DFT-PBE run on TiCoGa5 [P4/mmm, No. 123], uniaxial [001] strain of +2% finished: volume = 16 Å³/atom
vdW-DF-cx run on AgGaSeS [I2_12_12_1, No. 24] finished: volume = 23 Å³/atom
SevenNet-l3i5 (machine-learned potential) run on HfGeO4 [I-4m2, No. 119] finished: volume = 13 Å³/atom [observed: HfGeO4 (I41/a): volume = 10.34 Å³/atom (diffraction)]
WC run on wurtzite AlP [P63mc], -1.2% biaxial strain in the (11-20) plane finished: volume = 20 Å³/atom